## Ga2Al3Sb4As (space group R3m)
revTPSS results
calculated band gap: 0.00 eV

## rutile TiO₂, +2.4% isotropic strain within the (110) plane
HSEsol results
calculated band gap: 3.12 eV
experimental value: unstrained TiO2 (rutile, P42/mnm): band gap 3.05 eV (approximate)

## Li3VO4 (space group Pmn21)
HSEsol results
calculated band gap: 5.68 eV
experimental value: optical gap 3.87 eV (single crystal, UV-visible transmission edge)

## ordered K₀.₅Na₀.₅I (space group No. 166), +3% (0001) biaxial strain, out-of-plane dimension fixed
r2SCAN0 results
calculated band gap: 5.70 eV